DFT results

ZrSnGeSi₃N₈ [#160] by r2SCAN => mh* (harmonic average over directions) 0.507 m_0
CdI2-type hafnium diselenide, +0.75% isotropic strain within the (0001) plane by PBE+D3(BJ) => lattice parameter a 3.743 Å, unit cell dimension c 6.049 Å, density 7.612 g/cc, average nearest-neighbor distance ⟨dNN⟩ 2.675 Å, shortest Hf–X distance (X in the first shell) 2.675 Å, largest Hf–ligand distance in the first coordination shell 2.675 Å [expt.: unstrained HfSe2 (P-3m1): density = 7.46 g/cm³; unstrained HfSe2 (hexagonal, P-3m1): a = 3.75 Å]
Sb2O3 [Fd-3m], +1% biaxial strain in the (001) plane, other dimensions held by HSE06@PBE => calculated minimum vertical band gap 4.258 eV [expt.: unstrained Sb2O3 (orthorhombic, Pccn): optical gap = 3.3 eV]
GaBP₂ [#160] by PBE => calculated minimum vertical band gap 1.157 eV
BaSrTiPbO₆ [#25], +1.6% isotropic strain within the (001) plane by TPSS => calculated Eg 1.25 eV
YScAl₂N₄ [#10] by r2SCAN (remark: doubtful: it includes the strain energy of another functional's geometry) => formation enthalpy -1.59 eV/atom
rubidium hydroxide (RbOH) [#63], -1% isotropic strain within the (001) plane by revPBE (remark: doubtful: it relaxed to a cell whose proportions differ from the given one's by over 8%) => calculated minimum vertical band gap 2.838 eV
LiGaSSe [#24] by SevenNet-0 (machine-learned potential) (remark: without LO-TO splitting) => highest-frequency Γ mode without LO–TO splitting 296 cm-1
TbFe₈Al₄ [#139] by PBE => cell volume per atom 13.7 Å³/atom
B2 LiMg [#221] by r2SCAN => density of electronic states g(E) within roughly 0.2 eV on either side of the Fermi level 0.391 states/eV per atom, average Fermi velocity 9.910 10⁵ m/s
W₃ZrS₄Se₄ [#187] by PBE+D3(BJ) => density 7.745 g/cc, average nearest-neighbor distance ⟨dNN⟩ 2.512 Å, lattice parameter a 3.278 Å, unit cell dimension c 25.04 Å, mean Zr-site bond distance (CN = 6) 2.641 Å
A-type yttrium oxide [#164], +0.5% isotropic strain within the (0001) plane by PBE => ε⊥ (normal to the (0001) plane) -0.538 %
bcc ruthenium by revPBE => cell volume per atom 14.4 Å³/atom [expt.: Ru (P63/mmc): volume = 13.57 Å³/atom (diffraction)]
Li3Ag3PAs [P3m1] by MACE-MPA-0 (machine-learned potential) => elastic tensor component C44 14.48 GPa
Y₃PbC [#221] by LDA => cell volume per atom 22.3 Å³/atom
KLaTi₂O₆ [#123] by PBE (remark: doubtful: it includes the strain energy of another functional's geometry) => energy per atom referenced to the Amm2 atomic arrangement 18.70 meV/atom
GaTa [#65], uniaxial [010] strain of +1.5% by LDA => cell volume per atom 15.9 Å³/atom
yttrium orthoaluminate (YAlO₃) [#155] by PBEsol => calculated Eg 4.13 eV
stannite Cu2ZnGeSe4 [I-42m], +1% biaxial strain in the (001) plane by LDA => cell volume per atom 20.9 Å³/atom [expt.: unstrained Cu2ZnGeSe4 (I-42m): volume = 21.73 Å³/atom (diffraction)]
BaCaSn₂O₆ [#123] by HSE06@PBE => calculated minimum vertical band gap 3.785 eV
NbSi₂C₃ [#156], -1.2% isotropic strain within the (112̄0) plane by PBE => density of electronic states g(E) within roughly 0.4 eV on either side of the Fermi level 0.295 states/eV per atom, strain energy 4.676 meV/atom, half-trace of the in-plane stress tensor (compression negative) -5.469 GPa
Fe₇Ni [#123] by PET-OMat-S (machine-learned potential) => cell volume per atom 11.5 Å³/atom
YSc₂N₃ [#164], +1% isotropic strain within the (0001) plane by PBEsol => density of electronic states g(E) within roughly 0.4 eV on either side of the Fermi level 0.041 states/eV per atom, strain energy 3.140 meV/atom, half-trace of the in-plane stress tensor (compression negative) 4.236 GPa
Ru2Co3Cu5 [P-6m2] by PBE => formation enthalpy 0.10 eV/atom